Calculated properties

Compound & Space group & System & Method & Remark & Result & observed \\
\hline
GaAlB$_2$N$_4$ & P3m1 & - & MACE-MPA-0 (machine-learned potential) & - & atomic volume 8.4 Å3/atom & - \\
cesium magnesium chloride & P6$_3$/mmc & - & HSE06 & - & calculated minimum direct energy gap 6.806 eV & band gap = 8.5 eV \\
ZrAl3-type MgPd$_3$ & - & - & SevenNet-l3i5 (machine-learned potential) & - & atomic volume 15.7 Å3/atom & - \\
CoPd$_3$Si$_4$ & Pm & - & MACE-MPA-0 (machine-learned potential) & - & E$_{form}$ -0.54 eV atom⁻¹ & - \\
MnFeBr$_4$ & - & two-dimensional crystal, in-plane uniaxial ε = +1%, ⊥ shortest lattice translation & PBEsol & - & lattice constant a 3.704 Å; lattice parameter b 6.541 Å; average nearest-neighbor distance 2.604 Å; out-of-plane distance between the outermost atoms 2.989 Å; minimum distance from Br to its nearest neighbors 2.592 Å; maximum distance from Br to its first-shell neighbors 2.662 Å & - \\
NaCuZnTe$_2$ & P$\bar{4}$m2 & - & PBEsol & - & arithmetic mean of the Voigt and Reuss shear moduli 8.94 GPa; modulus of elasticity (Hill average) 25.16 GPa; C$_{11}$ 78.43 GPa; C$_{12}$ 23.65 GPa; C$_{13}$ 33.14 GPa & - \\
Sr2ZrNbO6 & I4/m & +1.2% biaxial strain in the (100) plane & CHGNet 0.3.0 (machine-learned potential) & - & atomic volume 14.1 Å3/atom & - \\
PbSnTe2 & P4/mmm & - & PET-MAD-S 1.6 (machine-learned potential) & - & lowest Γ-point phonon frequency excluding acoustic modes (imaginary reported as negative) -46.23 cm-1 & - \\
ordered Ba₀.₅Sr₀.₅HfO₃ & Imm2 & same cell size and shape as BaSrTi₂O₆ & HSE06 & - & calculated energy band gap 5.81 eV & - \\
Ba2SnTiO6 & R-3m & on the lattice of Pb2SnTiO6 & HSEsol & - & calculated energy band gap 4.43 eV & - \\
GaSb$_3$N$_4$ & P$\bar{4}$3m & - & PBE & - & N(E) within ~0.2 eV of E$_F$ 0.454 states/eV per atom & - \\
Cu3CoNi2P3 & Amm2 & -1.5% biaxial strain in the (010) plane & PBE & - & lattice constant a 3.475 Å; lattice parameter b 10.45 Å; cell parameter along the c axis 5.822 Å; ρ 7.226 g/cm^3; average nearest-neighbor distance 2.292 Å; minimum distance from P to its nearest neighbors 2.211 Å & - \\
alpha-titanium & - & at 4 GPa & MEAM (force field) & - & atomic volume 17.0 Å3/atom & Ti (P63/mmc) at ambient pressure: volume = 17.64 Å³/atom (diffraction) \\
In4GaAlN6 & P3m1 & - & LDA & - & lattice constant a 3.373 Å; cell parameter along the c axis 16.58 Å; ρ 6.508 g/cm^3; average nearest-neighbor distance 2.015 Å; minimum distance from Al to its nearest neighbors 1.858 Å; maximum distance from Al to its first-shell neighbors 2.014 Å & - \\
TiZr3O8 & Pmm2 & on the lattice of HfZr3O8 & HSE06+D3(BJ) & - & calculated minimum direct energy gap 4.100 eV & - \\
CuCd$_4$As$_3$ & P$\bar{6}$m2 & at 6 GPa & SCAN & - & N(E) within ~0.2 eV of E$_F$ 0.312 states/eV per atom & - \\
ordered AlTe₀.₂₅Se₀.₂₅S₀.₅ & P3m1 & at 1.5 gigapascals & PET-OMAD-S+D3(BJ) (machine-learned potential) & without LO-TO splitting & highest Γ-point phonon frequency 481 cm-1 & - \\
skippenite (Bi2Se2Te) & R-3m & -0.8% uniaxial strain along [11-20] & PBE+D3(BJ) & - & atomic volume 29.7 Å3/atom & unstrained Bi2Se2Te (R-3m): volume = 29.43 Å³/atom (diffraction) \\
MoVC$_2$ & Pmma & biaxial ε$_∥$ = +0.5%, (010) plane & vdW-DF-cx & - & N(E) within ~0.2 eV of E$_F$ 0.613 states/eV per atom & - \\
NbMoS$_4$ & R3m & uniaxially strained by +0.8% along [1$\bar{1}$00] & PBE+D3(BJ) & - & calculated energy band gap 0.00 eV & - \\
Ag$_2$LiCl$_2$Br & P3m1 & biaxial ε$_∥$ = +3%, (0001) plane & GLLB-SC & - & calculated energy band gap 3.62 eV & - \\
ordered CuS$_{0.5}$Se$_{0.5}$ & P$\bar{6}$m2 & - & r2SCAN+rVV10 & - & N(E) within ~0.2 eV of E$_F$ 0.695 states/eV per atom; average Fermi velocity 4.389 10⁵ m/s; C$_{11}$ 134.5 GPa; C$_{12}$ 108.4 GPa; C$_{13}$ 93.10 GPa; C$_{33}$ 136.8 GPa & - \\
ordered Ge$_{0.25}$Si$_{0.75}$O$_2$ & Immm & +4.5% [010]/[001] shear strain & r2SCAN & - & calculated minimum direct energy gap 4.213 eV & - \\
ordered Ge$_{0.375}$Si$_{0.625}$ & R3m & - & r2SCAN & - & calculated energy band gap 0.79 eV & - \\